## rhombohedral Hg7Se4Te3 (No. 160)
PBEsol results
energy of formation: -0.09 eV per atom

## VPtGa (F-43m)
vdW-DF3-opt1 results
energy of formation: -0.42 eV per atom

## orthorhombic TaVGe (No. 69)
PET-MAD-S 1.6 (machine-learned potential) results
energy of formation: -0.24 eV per atom

## tetragonal Ca2AlC4 (No. 139)
LDA results
remark: doubtful: it includes the strain energy of another functional's geometry
energy of formation: 1.39 eV per atom

## tetragonal Ti2Au (No. 139)
PBEsol results
energy of formation: -0.37 eV per atom

## orthorhombic Hg3Zn2Se5 (No. 44)
PET-MAD-S 1.6 (machine-learned potential) results
energy of formation: -0.49 eV per atom

## Ti3W3Al2C4 (P3m1)
AM05 results
remark: doubtful: it includes the strain energy of another functional's geometry
energy of formation: -0.55 eV per atom

## trigonal MgAu2ZnGa (No. 156)
PET-MAD-S 1.6 (machine-learned potential) results
energy of formation: -0.34 eV per atom

## ZrTiPd (P4/mmm)
r2SCAN+SOC results
energy of formation: -0.46 eV per atom

## Ge3Si7 (R3m)
HSE06 results
energy of formation: 0.01 eV per atom

## tetragonal Al4P3As (No. 115)
LDA results
remark: doubtful: it includes the strain energy of another functional's geometry
energy of formation: -0.57 eV per atom

## WZ AlAs
r2SCAN results
energy of formation: -0.63 eV per atom
experimental value: AlAs (F-43m): formation enthalpy = -120 kJ/mol (298 K, thermochemical tables)